TaP in I41md was studied in PBEsol, where its shear modulus (Hill average) equals 121.1 GPa, its Young's modulus (Hill average) equals 306.9 GPa, its elastic constant C11 equals 371.7 GPa, its elastic constant C12 equals 182.5 GPa, its elastic constant C13 equals 145.9 GPa and its elastic constant C33 equals 305.7 GPa.

Within GFN1-xTB (tight binding), InP is found to have a shear modulus (Hill average) of 26.08 GPa, a Young's modulus (Hill average) of 69.37 GPa, an elastic constant C11 of 91.43 GPa, an elastic constant C12 of 56.20 GPa and an elastic constant C44 of 33.94 GPa. In experiments on it, the shear modulus is 36.5 GPa (zincblende, isotropic polycrystal average), the Young's modulus is 86 GPa, the C11 is 101.1 GPa, the C12 is 57.3 GPa (zinc blende, 300 K) and the C44 is 46 GPa (single crystal, 298 K).